First-principles data

Crystal  Space group  Functional  Remark  Result  experiment
MnAs2O6  P-31m  r²SCAN+U and HSE06  -  clamped-ion dielectric permittivity ε(∞) 3.63; ε_ion 7.49; real part of the refractive index 1.90; refractive index anisotropy (Δn) 0.150; below-gap reflectance 0.097; electronic dipole polarizability 10.5 Å³ per formula unit  -
ZnGaAlSe4  No. 82  r2SCAN  -  clamped-ion dielectric permittivity ε(∞) 6.14; ε_ion 2.84; real part of the refractive index 2.48; refractive index anisotropy (Δn) 0.030; below-gap reflectance 0.181; electronic dipole polarizability 25.6 Å³ per formula unit  -
defect chalcopyrite CdGa2Te4  -  r²SCAN and r²SCAN+rVV10  -  clamped-ion dielectric permittivity ε(∞) 8.70; ε_ion 2.73; real part of the refractive index 2.95; refractive index anisotropy (Δn) 0.025; below-gap reflectance 0.244; electronic dipole polarizability 38.4 Å³ per formula unit  refractive index 3 (spectroscopic ellipsometry)
Ba2Ca2BiPO  No. 107  r²SCAN and r²SCAN+rVV10  -  clamped-ion dielectric permittivity ε(∞) 8.16; ε_ion 13.4; real part of the refractive index 2.86; refractive index anisotropy (Δn) 0.327; below-gap reflectance 0.232; electronic dipole polarizability 33.3 Å³ per formula unit  -
Y2As4O9  No. 2  HSE06  -  clamped-ion dielectric permittivity ε(∞) 3.67; real part of the refractive index 1.92; refractive index anisotropy (Δn) 0.080; below-gap reflectance 0.099; electronic dipole polarizability 24.9 Å³ per formula unit  -
BaLaCuSeS2  Cmcm  r²SCAN and r²SCAN+rVV10  -  clamped-ion dielectric permittivity ε(∞) 6.01; ε_ion 7.58; real part of the refractive index 2.45; refractive index anisotropy (Δn) 0.202; below-gap reflectance 0.177; electronic dipole polarizability 23.5 Å³ per formula unit  -
cinnabar HgTe  -  HSE06  -  clamped-ion dielectric permittivity ε(∞) 13.1; real part of the refractive index 3.62; refractive index anisotropy (Δn) 0.480; below-gap reflectance 0.322; electronic dipole polarizability 11.8 Å³ per formula unit  HgTe (F-43m): refractive index 3.7; HgTe (zincblende, F-43m): electronic permittivity 15 (300 K)
BiCu2O2(AsO4)  Pnma  r²SCAN and HSE06  -  clamped-ion dielectric permittivity ε(∞) 4.38; real part of the refractive index 2.09; refractive index anisotropy (Δn) 0.116; below-gap reflectance 0.125; electronic dipole polarizability 15.7 Å³ per formula unit; largest ω_LO among the polar modes 905 1/cm  -
rhombohedral AgBiSe2  No. 166  r2SCAN  -  clamped-ion dielectric permittivity ε(∞) 18.7; ε_ion 64.9; real part of the refractive index 4.32; refractive index anisotropy (Δn) 0.490; below-gap reflectance 0.390; electronic dipole polarizability 20.3 Å³ per formula unit  -
Ca2VO4  No. 55  r²SCAN+U and HSE06  has imaginary modes  clamped-ion dielectric permittivity ε(∞) 4.16; real part of the refractive index 2.04; refractive index anisotropy (Δn) 0.165; below-gap reflectance 0.117; electronic dipole polarizability 10.2 Å³ per formula unit; largest ω_LO among the polar modes 780 1/cm  -
farringtonite-type MgCo2(PO4)2  -  HSE06  -  clamped-ion dielectric permittivity ε(∞) 2.69; real part of the refractive index 1.64; refractive index anisotropy (Δn) 0.051; below-gap reflectance 0.059; electronic dipole polarizability 13.8 Å³ per formula unit  -
LaYGa2O6  No. 26  r2SCAN  -  clamped-ion dielectric permittivity ε(∞) 4.40; ε_ion 17.9; real part of the refractive index 2.10; refractive index anisotropy (Δn) 0.024; below-gap reflectance 0.126; electronic dipole polarizability 14.5 Å³ per formula unit  -
CuAlCr4S8  No. 216  HSE06  -  clamped-ion dielectric permittivity ε(∞) 7.85; real part of the refractive index 2.80; refractive index anisotropy (Δn) 0.000; below-gap reflectance 0.225; electronic dipole polarizability 40.7 Å³ per formula unit  -
ilmenite-type CaSnO3  -  r2SCAN  -  clamped-ion dielectric permittivity ε(∞) 3.58; ε_ion 6.56; real part of the refractive index 1.89; refractive index anisotropy (Δn) 0.084; below-gap reflectance 0.095; electronic dipole polarizability 7.38 Å³ per formula unit  -
KAsO3  No. 2  HSE06  -  clamped-ion dielectric permittivity ε(∞) 2.34; real part of the refractive index 1.53; refractive index anisotropy (Δn) 0.040; below-gap reflectance 0.044; electronic dipole polarizability 6.49 Å³ per formula unit  -
orthorhombic VPO4  No. 63  PBEsol+U  -  clamped-ion dielectric permittivity ε(∞) 4.07; ε_ion 4.95; real part of the refractive index 2.02; refractive index anisotropy (Δn) 0.204; below-gap reflectance 0.114; electronic dipole polarizability 7.77 Å³ per formula unit  -